DFT results

When R8 germanium is calculated with PBE, the volume is 21.6 Å³ per atom. Measurements on Ge (Fd-3m) find a volume of 22.64 Å³/atom (298 K, diffraction). We ran PET-MAD-S 1.6 (machine-learned potential) on AgAl (space group C2/m) (biaxial ε_∥ = +0.5%, (100) plane) and found that its volume is 16.5 Å³ per atom. Experimentally, unstrained AgAl (R-3m) has a volume of 17.18 Å³/atom (diffraction).